Simulation summary

BaFeNiAs$_{2}$ [#119] by r2SCAN => largest atomic moment 2.73 μB, magnetisation 0.00 T, size of the spin polarisation at Fermi level 0.0 %, lead of parallel spins over the best other order -196 meV per magnetic atom
Li$_{2}$CoFe$_{4}$O$_{8}$ [#1] by r²SCAN+U => largest atomic moment 3.68 μB, magnetisation 0.19 T, lead of parallel spins over the best other order -237 meV per magnetic atom
Li$_{5}$Mn$_{3}$N$_{4}$ [#111] by r2SCAN => volume 10 Å³ per atom
AuSc$_{2}$F$_{8}$ [#12] by r²SCAN+rVV10 => density 3.81 g/cm³, cohesive energy 5.08 eV/atom
CrNiAs [#189] by r²SCAN+rVV10 => volume 13 Å³ per atom; vs experimental value: volume 13.09 Å³/atom (diffraction)
CuSe2S7 [C2], no spin by PBE => formation energy 0.0 eV per atom
Ba$_{2}$CoGeO$_{6}$ [#5] by r²SCAN+U => magnetic moment 0.0 μB per atom
NaAu [Fm-3m] by PBE => volume 28 Å³ per atom
TcBr$_{4}$ [#10] by r²SCAN+rVV10 => theoretical band gap 0.0 eV
KMnO2 [Pmn21] by r²SCAN+U+rVV10 => formation energy -2.0 eV per atom
NaAl(CO$_{3}$)$_{2}$ [#146] by r2SCAN => shear modulus 40 GPa, Young's modulus 100 GPa
Li6SiS4I2 [P1] by diffusion Monte Carlo on cohesion (with LDA's fixed nodes) => cohesive energy by diffusion Monte Carlo 3.60 eV per atom
KNbS$_{3}$ [#63] by HSEsol => theoretical band gap 0.9 eV
LiNbVF$_{6}$ [#102] by r2SCAN => magnetic moment 0.6 μB per atom
CdHfO$_{3}$ [#161] by r2SCAN => formation energy -2.8 eV per atom
monoclinic CsSnCl$_{3}$, anion: Cl, start: crystal by r2SCAN => energy of hydrolysis to HCl 0.62 eV per H₂O
CaTi$_{2}$O$_{4}$ [#63] by r²SCAN+U => density 4.28 g/cm³, energy above competing phases -68 meV/atom
AgMnF6 [P4/m] by r²SCAN+U => formation energy -2.0 eV per atom
SrMoF4 [I4/mcm] by r²SCAN+U => density 4.51 g/cm³, energy above competing phases 109 meV/atom
AgCuS [#63] by r2SCAN => density 5.85 g/cm³, energy above competing phases 22 meV/atom, cohesive energy 3.41 eV/atom; vs experimental value: density 6.194 g/cm³ (stromeyerite, X-ray density)
CeNiGe [#194] by r2SCAN => volume 19 Å³ per atom; vs experimental value: CeNiGe (Pnma): volume 18.83 Å³/atom (diffraction)
Rb$_{3}$VO$_{4}$ [#36], non-spin-polarized by PBE => density 3.59 g/cm³, cohesive energy 4.66 eV/atom
Mg6WMoO12 [R-3] by HSE06 => theoretical least direct gap 4.14 eV
rhombohedral VNiNa$_2$Cl$_6$ [R3] by r²SCAN+U => largest atomic moment 2.47 μB, magnetisation 0.05 T, lead of parallel spins over the best other order -17 meV per magnetic atom